First-principles data

PBE0@PBE predicts that tetragonal GeS₂ (space group I4̄2d, tetragonal) (biaxial ε∥ = -1.5%, (110) plane) has a calculated energy gap of 4.1 eV. Measurements on unstrained GeS2 (amorphous) find an optical gap of 3.07 eV (298 K, Tauc gap).

HSE gives KRbCd₂F₆ (space group Fm3̄m, cubic) a calculated energy gap of 5.1 eV.

DFT-LDA predicts that CoNiAu₂Sn₄ (space group P2/m, monoclinic) (biaxial ε∥ = +2%, (100) plane) has a calculated energy gap of 0.0 eV.

GW (G₀W₀@PBEsol) predicts that TlScS2 (space group P63/mmc) (-1% biaxial strain in the (0001) plane) has a calculated energy gap of 1.3 eV. Experiment gives unstrained TlScS2 (P63/mmc) a band gap of 1.51 eV (optical).

rVV10 predicts that Ge₂VBiS₅ (space group P3m1, trigonal) (remark: doubtful: the gap is so narrow that the bands may be crossed or inverted) has a calculated energy gap of 0.0 eV.

GW (G₀W₀@PBE) gives Ga2AlN3 (space group P3m1) a calculated energy gap of 3.6 eV. When Ga2AlN3 (alloy, P63mc) is measured, the band gap is 4.09 eV (film, photoluminescence peak).

HSE06@PBE gives an isolated sheet of Al₂SeS a calculated energy gap of 2.8 eV.

DFT-LDA predicts that MnFe₃ (space group P4/mmm, tetragonal) (biaxial ε∥ = -1%, (110) plane) has a calculated energy gap of 0.0 eV.